DFT (PBEsol) run on Sn2Cd6S7Se [P3m1] finished: volume = 27.0 Å³ per atom
MACE-MPA-0 (machine-learned potential) run on LiAgWO4 [I-4] finished: volume = 17.2 Å³ per atom
HSE06 hybrid DFT run on TlCu2InCl6 [R-3], -0.75% uniaxial strain along [11-20] finished: volume = 28.5 Å³ per atom
rev-vdW-DF2 run on TaSn3Se8 [P-3m1] finished: volume = 25.3 Å³ per atom
DFT (PBEsol) run on Ba4Zn2Al [R-3m] finished: volume = 36.7 Å³ per atom
r2SCAN meta-GGA run on layered LiNiO2 [R-3m], at 4 GPa finished: volume = 8.1 Å³ per atom
rev-vdW-DF2 run on PtSeTe [P3m1] finished: volume = 22.6 Å³ per atom
DFT-LDA run on AlN [Fm-3m], -1% uniaxial strain along [110] finished: volume = 8.0 Å³ per atom [expt.: unstrained AlN (P63mc): volume 10.43 Å³/atom (diffraction)]
r2SCAN meta-GGA run on Au2ZnSnS4 [P-42c] finished: volume = 22.6 Å³ per atom
DFT (PBEsol) run on SnSi2 [Pmna], under uniaxial strain of +3% in the [010] direction finished: volume = 23.8 Å³ per atom
DFT-LDA run on Cu3Ga [Fm-3m] finished: volume = 11.7 Å³ per atom
r2SCAN meta-GGA run on Mg2PbO4 [C2/m] finished: volume = 12.1 Å³ per atom
AM05 run on VRh2 [I4/mmm] finished: volume = 13.2 Å³ per atom
SCAN run on Pd7AuIn4 [P-6m2] finished: volume = 16.7 Å³ per atom
r2SCAN+D3(BJ) run on C18H4Cl4Sb4S4 [P-1] finished: volume = 17.3 Å³ per atom
r2SCAN meta-GGA run on BaCaHf2O6 [Pmm2] finished: volume = 14.1 Å³ per atom
r2SCAN meta-GGA run on FeNi9Pd2 [P4/mmm] finished: volume = 11.5 Å³ per atom
r2SCAN meta-GGA run on ZrV2C2 [R-3m] finished: volume = 11.8 Å³ per atom
DFT (PBEsol) run on CaWO4 [I41/a] finished: volume = 12.8 Å³ per atom [expt.: volume 13.03 Å³/atom (diffraction)]
SevenNet-l3i5 (machine-learned potential) run on CaHgPH [P6_3mc] finished: volume = 19.0 Å³ per atom
DFT (PBEsol) run on Pt3S3TeSe2 [Cm] finished: volume = 20.2 Å³ per atom
DFT (PBEsol) run on Ta3Hf4 [I4/mmm] finished: volume = 19.7 Å³ per atom
DFT (PBEsol) run on HfTi2N [Cmc2_1] finished: volume = 14.5 Å³ per atom
r2SCAN+rVV10 run on Ti2TaV3C4 [P-3m1], at a pressure of 8 GPa finished: volume = 11.1 Å³ per atom